First-principles data

Formula	Space group	System	Functional	Average volume per atom [A^3/atom]	lab value
NbTiCN	#123	-	PET-OMat-S (machine-learned potential)	10.6	-
Au	#225	-	DFT (PBE)	17.9	volume 16.88 Å³/atom (293 K, diffraction)
AlInSb2	#122	biaxial ε_∥ = +2%, (001) plane	DFT (PBEsol)	32.4	-
rock-salt YTe	#225	-	DFT-LDA	27.4	volume 28.57 Å³/atom (diffraction)
MoWSeTe3	#156	-	rev-vdW-DF2	24.1	-
CrRb3Br6	#139	at a pressure of 4 GPa	DFT (PBEsol)	32.9	-
Y2TlP3	P-6m2	-	DFT (PBEsol)	22.6	-
In2PBr	#31	-	PBE+D3(BJ)	29.6	-
SiGe	#160	biaxial ε_∥ = +0.8%, (0001) plane	GFN1-xTB (tight binding)	23.4	-
Cu2Fe	#225	-	EAM (force field)	14.8	-
SnHfO4	#123	-	r2SCAN meta-GGA	10.8	-
CuPt-ordered In2AsSb	R3m	-	DFT-LDA	30.7	-